GFN1-xTB (tight binding) gives Ga3PAs2 (space group No. 8) a volume of 23 Å³ per atom. GFN1-xTB (tight binding) gives AlB3P4 (space group No. 25) (remark: doubtful: the gap is so narrow that the bands may be crossed or inverted) a calculated band gap of 0.1 eV. PBEsol predicts that ordered PbZr0.5Ti0.5O3 (space group No. 38) ((001)-plane biaxial strain: +0.75%) (remark: doubtful) has an electron effective mass of 0.46 electron masses. r2SCAN gives AgVO3 (silver metavanadate) (space group No. 227) a volume of 12 Å³ per atom. As measured, AgVO3 (C2/c) has a volume of 14.08 Å³/atom (diffraction). PBE+D3(BJ) gives CaCdI4 (space group No. 12) a bulk modulus of 16 GPa. r2SCAN gives HfNiSn (hafnium nickel tin) (space group No. 216) (at the lattice parameters of HfPdSn) a lowest optical phonon at the zone centre (negative if imaginary) of 137.2 cm⁻¹. r2SCAN gives a 2D sheet of ordered GaSe0.5S0.5 (remark: doubtful) an ionization energy of 6.4 eV. r2SCAN gives cubic rubidium magnesium fluoride a volume of 13 Å³ per atom.